DFT results

When Cs2O2Zn (Ibam, #72) is calculated with r2SCAN meta-GGA, the electronic permittivity is 3.54, the lowest optical vibration at Γ is 32 cm⁻¹ and the highest vibration at Γ, with the longitudinal shift is 469 cm⁻¹. We ran r2SCAN meta-GGA on InO(OH) (Pmn21) and found that its electronic permittivity is 3.85, its lowest optical vibration at Γ is 106 cm⁻¹ and its highest vibration at Γ, with the longitudinal shift is 2818 cm⁻¹. When CaH6RuZn (F-43m, #216) is calculated with DFT (PBEsol), the electronic permittivity is 6.59, the lowest optical vibration at Γ is 34 cm⁻¹ and the highest vibration at Γ, with the longitudinal shift is 1910 cm⁻¹. When BLiO4Si (C2221, #20) is calculated with r2SCAN meta-GGA, the electronic permittivity is 2.60, the lowest optical vibration at Γ is 137 cm⁻¹ and the highest vibration at Γ, with the longitudinal shift is 1195 cm⁻¹. We ran r2SCAN meta-GGA on BeI14Pb6 (R3, #146) and found that its electronic permittivity is 5.15. We ran r2SCAN meta-GGA on M'-LuO4Ta and found that its electronic permittivity is 4.40, its lowest optical vibration at Γ is 93 cm⁻¹ and its highest vibration at Γ, with the longitudinal shift is 830 cm⁻¹. Measurements on it find an electronic permittivity of 4.18 (M'-type fergusonite, P2/a, ceramic, 300 K, infrared reflectivity fit). When rhombohedral LaAlO3 (R-3c) is calculated with r2SCAN meta-GGA, the electronic permittivity is 4.40, the lowest optical vibration at Γ is 33 cm⁻¹ and the highest vibration at Γ, with the longitudinal shift is 767 cm⁻¹. In experiments on it, the electronic permittivity is 4.51 (perovskite, single crystal, FTIR reflectivity with factorized TO-LO fit). We ran r2SCAN meta-GGA on Ba3I2O5Sc2 (I4/mmm, #139) and found that its electronic permittivity is 4.06, its lowest optical vibration at Γ is 42 cm⁻¹ and its highest vibration at Γ, with the longitudinal shift is 792 cm⁻¹. When Al3AsSe3 (Cm) is calculated with HSE06+D3, the electronic permittivity is 6.11, the lowest optical vibration at Γ is 51 cm⁻¹ and the highest vibration at Γ, with the longitudinal shift is 464 cm⁻¹. When AlCr2O8Tl (C2/m, #12) is calculated with r2SCAN meta-GGA, the electronic permittivity is 3.71, the lowest optical vibration at Γ is 33 cm⁻¹ and the highest vibration at Γ, with the longitudinal shift is 1050 cm⁻¹. When NbO4Sc (I41/a, #88) is calculated with r2SCAN meta-GGA, the electronic permittivity is 5.32, the lowest optical vibration at Γ is -91 cm⁻¹ and the highest vibration at Γ, with the longitudinal shift is 835 cm⁻¹. When Al2LaO6Y (R32, #155) is calculated with r2SCAN meta-GGA, the electronic permittivity is 4.16, the lowest optical vibration at Γ is -83 cm⁻¹ and the highest vibration at Γ, with the longitudinal shift is 772 cm⁻¹. When HfLu2O5 (Imm2, #44) is calculated with r2SCAN meta-GGA, the electronic permittivity is 4.07, the lowest optical vibration at Γ is 92 cm⁻¹ and the highest vibration at Γ, with the longitudinal shift is 704 cm⁻¹.